Simulation summary

Be1 Cu1 P1 [R$\bar{3}$m] by PBEsol (remark: without LO-TO splitting) -> top zone-centre optical mode 466 cm-1
Cd3 Mg1 S1 Se3 [Pm] by HSE06 -> theoretical band gap 2.01 eV
Ga2 Rb2 Se1 Te3 [C2] by SevenNet-l3i5 (machine-learned potential) (remark: without LO-TO splitting) -> top zone-centre optical mode 217 cm-1
Fe1 Hf2 Pd9 [P$\bar{3}$m1] by PBEsol+DMFT (remark: not the ground state) -> theoretical band gap 0.00 eV
fluorite-type nickel disilicide, -2.25% biaxial strain in (110), no Poisson relaxation by HSE06 -> electronic density of states near the Fermi level (within about 0.2 eV) 0.231 states/eV per atom, mean Fermi velocity ⟨v$_{F}$⟩ 7.188 10⁵ m/s, strain energy E$_{s}$ 14.42 meV/atom, mean in-plane stress (negative in compression) -8.631 GPa
gallium(II) sulfide [R3m] by LDA -> mean atomic volume 20.6 Å³ per atom; vs expt.: GaS (P63/mmc): volume = 21.57 Å³/atom (diffraction)
Mn2 O6 Ti1 [P$\bar{3}$1m] by PBEsol (remark: not the ground state; without LO-TO splitting) -> top zone-centre optical mode 747 cm-1
BaRhAg2 [R3m] by SOGGA11 -> electronic density of states near the Fermi level (within about 0.2 eV) 0.416 states/eV per atom, mean Fermi velocity ⟨v$_{F}$⟩ 6.708 10⁵ m/s
Ba2CrNbS4O2 [I4/mmm] by PBEsol (remark: not the ground state) -> net magnetization 0.28 Bohr magnetons per atom
As2 Cd1 Cu1 Hg1 O8 [P1] by r²SCAN+D3(BJ) -> mean atomic volume 13.6 Å³ per atom
NiCo2Ga3 [P4/mmm] by PET-OMat-S (machine-learned potential) -> mean atomic volume 12.1 Å³ per atom
O4 W2 Zn1 [Fd$\bar{3}$m], (111)-plane biaxial strain: -0.75% by r2SCAN -> lattice constant a 8.520 angstrom, D$_{calc}$ 10.68 g/cm3, average nearest-neighbour interatomic distance 1.935 angstrom, min. W–1NN distance 2.117 angstrom, maximum distance from W to its first-shell neighbors 2.121 angstrom, lattice strain Δd/d$_{0}$ of the (111) planes 1.359 %
At3 Y1 [Cmcm] by HSE06+D3(BJ) -> mean atomic volume 36.7 Å³ per atom
SrMg2AsBi [P3m1] by r2SCAN -> D$_{calc}$ 4.914 g/cm3, average nearest-neighbour interatomic distance 2.857 angstrom, lattice constant a 4.610 angstrom, length of lattice vector c 7.714 angstrom, mean distance d$_{avg}$ of the 12 nearest atoms from the Sr site 3.631 angstrom
Au1 Ba2 Cu1 [P6$_{3}$/mmc], -1.5% uniaxial deformation along [1$\bar{1}$00] by r2SCAN -> electronic density of states near the Fermi level (within about 0.2 eV) 0.658 states/eV per atom, strain energy E$_{s}$ 1.078 meV/atom, σ$_{uniaxial}$ (tensile > 0) -0.562 GPa
Ge1 Si10 Sn3 [R3m] by PBEsol -> theoretical band gap 0.00 eV
Cr1 Hf2 N3 [Immm] by r²SCAN+rVV10 -> electronic density of states near the Fermi level (within about 0.2 eV) 0.243 states/eV per atom, spin polarization P close to the Fermi level -10.79 %, largest single-site spin moment (m$_{max}$) 2.679 μ_B
Mo3 W5 [Pmm2] by r²SCAN+SOC -> E$_{form}$ 0.10 eV per atom
Al3 As2 Ga1 P2 [Amm2], -0.8% uniaxial deformation along [100] by HISS -> theoretical band gap 2.14 eV
Al1 Cu1 Hf1 [Immm] by PET-OMAD-S (machine-learned potential) (remark: without LO-TO splitting) -> top zone-centre optical mode 377 cm-1
Au1 Br2 Cl1 Rb4 [P2/m] by LDA -> E$_{form}$ -1.68 eV per atom
Cu1 Sn1 Zr1 [P6$_{3}$mc], (0001)-plane biaxial strain: +0.5% by r2SCAN -> lattice strain Δd/d$_{0}$ of the (0001) planes -0.441 %
As1 Ga3 In1 Sb3 [Cm] by PBEsol+D3(BJ) (remark: doubtful: it includes the strain energy of another functional's geometry) -> E$_{form}$ -0.06 eV per atom
Au1 C2 P1 V4 [P$\bar{6}$m2] by HSE06 -> mean atomic volume 11.5 Å³ per atom
Ag1 Cd1 Pt1 Zn1 [P4mm], lattice parameters set to PtAuAgZn values by HSE06 -> electronic density of states near the Fermi level (within about 0.2 eV) 0.243 states/eV per atom
Bi1 Br6 Cs1 Sr1 [P312], (11$\bar{2}$0)-plane biaxial strain: -1.6% by PBEsol (remark: without LO-TO splitting) -> top zone-centre optical mode 160 cm-1
LaPdMnGe2 [I-4m2], -1% biaxial strain in the (110) plane by r2SCAN (remark: without LO-TO splitting) -> top zone-centre optical mode 229 cm-1
SrGeSSe [P4/mmm] by PET-MAD-S 1.6 (machine-learned potential) -> lowest q = 0 optical phonon frequency ν$_{opt}$ (minus sign if imaginary) -186.3 cm-1
Al1 Ru3 Ta4 [P4/mmm] by HSE06 -> E$_{form}$ -0.40 eV per atom
As1 In4 N3 [P3m1], -1.2% uniaxial deformation along [0001] by r2SCAN -> lowest q = 0 optical phonon frequency ν$_{opt}$ (minus sign if imaginary) 35.11 cm-1
Cl8 Hf1 Zr3 [R3m] by HSE06+D3 -> lattice constant a 6.713 angstrom, length of lattice vector c 19.83 angstrom, D$_{calc}$ 4.737 g/cm3, average nearest-neighbour interatomic distance 2.566 angstrom
BaSiSe3 [C2/m] by PBEsol -> bulk modulus B$_{0}$ 29 GPa